Simulation summary

Within RPA, cubic europium monoxide (Fm-3m, No. 225) (at the r²SCAN equilibrium geometry) is found to have a cohesive energy E_coh of 5.25 eV per atom.

As measured, ZrSiO4 (I41/amd) has a bulk modulus of 229.3 GPa (single crystal, 295 K, Voigt-Reuss-Hill average of measured adiabatic elastic constants). zircon (ZrSiO4) was studied in PET-OMat, Reuss's bound at 300 K, on a structure that the potential relaxed and DFT didn't, where its bulk modulus B equals 196 GPa.